{"formula": "L21 NbRu2Al", "case": "biaxial ε_∥ = +1%, (001) plane", "xc": "rev-vdW-DF2", "lowest optical phonon at the zone centre (negative if imaginary) [cm⁻¹]": 194.0}
{"formula": "YRuCu", "sg": "Imma", "case": "-1% biaxial strain in the (001) plane", "xc": "PET-OMat-S (machine-learned potential)", "volume [Å³ per atom]": 17.1}
{"formula": "MgNiP", "sg": "P4/nmm, no. 129", "xc": "HSE06", "calculated band gap [eV]": 0.00}
{"formula": "LuInO3", "sg": "Imma, no. 74", "xc": "MACE-MPA-0 (machine-learned potential)", "formation energy [eV per atom]": -2.63}
{"formula": "Ni2B", "sg": "C2/m, no. 12", "xc": "PBEsol", "bulk modulus [GPa]": 261, "experiment": "Ni2B (I4/mcm): bulk modulus 236.8 GPa (powder, high-pressure X-ray diffraction)"}
{"formula": "KNaZn2Bi2", "sg": "P4mm, no. 99", "xc": "PBEsol", "formation energy [eV per atom]": -0.21}
{"formula": "Pd", "case": "biaxial ε_∥ = +1.5%, (111) plane", "xc": "r2SCAN", "resistivity at 300 K [μΩ cm]": 10.1, "experiment": "unstrained Pd (fcc, Fm-3m): resistivity 10.8 μΩ cm (273 K)"}
{"formula": "GaAlBAs3", "sg": "P3m1", "case": "at 10 GPa", "xc": "HSE06", "calculated band gap [eV]": 1.25}
{"formula": "Ti3Sn", "sg": "Pm-3m, no. 221", "xc": "optB88-vdW", "density of states within about 0.4 eV of the Fermi level [states/eV per atom]": 1.534}
{"formula": "Y2In2GaN5", "sg": "R-3m, no. 166", "xc": "MS-PBEl", "mean electron effective mass [electron masses]": 0.14}
{"formula": "MgBiO3", "sg": "R-3, no. 148", "case": "biaxial ε_∥ = -1%, (10-10) plane", "xc": "PBEsol", "lowest optical phonon at the zone centre (negative if imaginary) [cm⁻¹]": 97.10}
{"formula": "Re2GaC", "sg": "R3m, no. 160", "xc": "HSE06", "lowest optical phonon at the zone centre (negative if imaginary) [cm⁻¹]": -140.2}
{"formula": "La3YO8", "sg": "Cm, no. 8", "xc": "mBJ", "hole mass (harmonic mean over directions) [m_e]": 1.686}
{"formula": "GdPd2In", "sg": "Fm-3m", "xc": "WC", "density of states within about 0.2 eV of the Fermi level [states/eV per atom]": 0.559, "mean Fermi velocity [10⁵ m/s]": 6.262, "spin polarisation near the Fermi level [%]": -1.08, "largest spin moment on one atom [μB]": 6.987}
{"formula": "HfSn2PtS8", "sg": "C2/m, no. 12", "case": "biaxial ε_∥ = +3%, (100) plane", "xc": "PET-OMAD-S (machine-learned potential)", "remark": "without LO-TO splitting", "highest zone-center phonon frequency [cm⁻¹]": 323}
{"formula": "Al2SbBi", "sg": "I-42d", "xc": "PET-OMAD-S (machine-learned potential)", "bulk modulus [GPa]": 46}
{"formula": "KGeSb", "sg": "P63mc", "xc": "r²SCAN+SOC", "formation energy [eV per atom]": -0.34}
{"formula": "TiGeO4", "sg": "I41/a, no. 88", "xc": "PBEsol", "lowest optical phonon at the zone centre (negative if imaginary) [cm⁻¹]": 120.1, "mean lattice thermal conductivity at 300 K [W/(m K)]": 5.138, "lattice thermal conductivity across the c axis at 300 K [W/(m K)]": 5.945, "lattice thermal conductivity along the c axis at 300 K [W/(m K)]": 3.525, "mean lattice thermal conductivity at 300 K with a single isotope of each element [W/(m K)]": 5.166}
{"formula": "FrScS2", "sg": "P63/mmc, no. 194", "xc": "PBEsol", "elastic Debye temperature [K]": 266.7}
{"formula": "Ru2Rh", "sg": "I4/mmm, no. 139", "xc": "SOGGA", "volume [Å³ per atom]": 13.3}
{"formula": "Mg2PbSiAs4", "sg": "I-4, no. 82", "xc": "CAM-B3LYP", "bulk modulus [GPa]": 58}
{"formula": "KScSe2", "sg": "R3m", "xc": "vdW-DF3-opt2", "calculated band gap [eV]": 1.48}
{"formula": "VTe2", "sg": "P-6m2, no. 187", "case": "ε_biax = +2% in the (0001) plane, all other strains zero", "xc": "r²SCAN+rVV10", "largest spin moment on one atom [μB]": 1.340, "energy relative to the unstrained cell [meV/atom]": 7.678, "mean in-plane stress, positive in tension [GPa]": 2.074}
{"formula": "tetragonal SiS2", "sg": "I-42d", "case": "+3.38% shear strain between [110] and [001]", "xc": "PBEsol", "lowest optical phonon at the zone centre (negative if imaginary) [cm⁻¹]": 114.3, "mean electronic relative permittivity": 5.518, "long-wavelength refractive index (mean over directions)": 2.349}
{"formula": "RuNi3Al4", "sg": "Im-3m, no. 229", "xc": "PBEsol", "remark": "without LO-TO splitting", "highest zone-center phonon frequency [cm⁻¹]": 400}
{"formula": "TiSi4TaC6", "sg": "P3m1, no. 156", "xc": "N12", "calculated band gap [eV]": 0.00}
{"formula": "Hf3CN2", "sg": "Immm, no. 71", "case": "cell parameters taken from Ti3CN2", "xc": "LDA", "calculated band gap [eV]": 0.00}
{"formula": "Cs2TiF4Cl2", "sg": "C2/m, no. 12", "case": "pressure: 2 GPa", "xc": "HISS", "calculated band gap [eV]": 5.56}
{"formula": "LiBiTi2O6", "sg": "Pmm2, no. 25", "xc": "HSE06+BSE", "binding energy of the lowest direct exciton [eV]": 0.844, "energy of the lowest bright exciton [eV]": 4.162, "refractive index at 589 nm with excitons": 2.344}
{"formula": "orthorhombic CdP2", "case": "biaxial ε_∥ = +1.2%, (001) plane", "xc": "PBEsol", "energy relative to the unstrained cell [meV/atom]": 2.061, "mean in-plane stress, positive in tension [GPa]": 1.197}
{"formula": "BaLaCuSe4", "sg": "I4mm", "xc": "PBEsol", "density of states within about 0.2 eV of the Fermi level [states/eV per atom]": 0.259, "shear modulus (Hill average) [GPa]": 27.44, "Young's modulus (Hill average) [GPa]": 72.23, "elastic constant C11 [GPa]": 99.52, "elastic constant C12 [GPa]": 56.69, "elastic constant C13 [GPa]": 40.70}
{"formula": "RbBa2TaO5", "sg": "Immm", "xc": "SevenNet-l3i5+D3(BJ) (machine-learned potential)", "volume [Å³ per atom]": 18.0}